r2SCAN run on NiPt2Cr (space group P4/mmm, no. 123), Co incorporated on the Cr sublattice (CoCr), 1-in-8 replacement finished: density of states within about 0.4 eV of the Fermi level = 0.921 states/eV per atom, spin polarisation near the Fermi level = 13.76 %, net spin moment of the cell = 31.07 μB, largest spin moment on one atom = 3.146 μB
rVV10 run on Cr2MnO8 (space group P-3, no. 147), atomically thin sheet, 1 monolayer finished: ionization potential = 8.53 eV
PBEsol run on hexagonal LaBr3 (space group P63/m), O substituting for Br, 8.33% O (remark: doubtful: the cells may differ in a second way, such as a distortion that only some of them made, so their differences needn't come from the stated change) finished: theoretical widest gap near the Fermi level = 2.435 eV, theoretical gap between filled and empty levels = 0.616 eV [expt.: undoped LaBr3 (P63/m): band gap = 5.9 eV]
PET-OMat-S (machine-learned potential) run on YPtAuIn (space group F-43m), Ag substituting for Au, 1 in 8 finished: substitution energy = 0.52 eV
HSE06 run on Ta5HfC6 (space group P4/mmm, no. 123), neutral Hf antisite on the Ta site (HfTa) (site 2 of 3), 48 atoms per supercell finished: density of states within about 0.4 eV of the Fermi level = 0.242 states/eV per atom
r2SCAN+SOC run on CuAg3 (space group P4/nmm, no. 129), neutral interstitial Cu (Cu_i), 32 atoms per supercell finished: density of states within about 0.4 eV of the Fermi level = 0.267 states/eV per atom
HSE06 run on TiMn2Se4(010) (space group Cm, no. 8), 5.2 Å slab finished: electron affinity = 5.17 eV
r2SCAN run on Bi4AuPd(010) (space group P21/c, no. 14), 10.2 Å slab finished: density of states within about 0.2 eV of the Fermi level = 0.390 states/eV per atom
r2SCAN+SOC run on Bi2Pd (space group Fm-3m), (110) surface, 14.3 Å film (remark: doubtful) finished: density of states within about 0.2 eV of the Fermi level = 0.468 states/eV per atom
LDA run on RuHf2Ge2 (space group P4/mbm, no. 127), neutral Hf-site vacancy (VHf), 30-atom cell, chemical potentials of the pure elements (remark: doubtful: it includes the strain energy of another functional's geometry) finished: formation energy = 3.12 eV
r2SCAN run on IrTa3 (space group Pm-3n, no. 223) finished: density of states within about 0.4 eV of the Fermi level = 0.498 states/eV per atom
mTASK run on Al3B2As5(11-20) (space group R3m, no. 160), 7.5 Å slab finished: electron affinity = 3.73 eV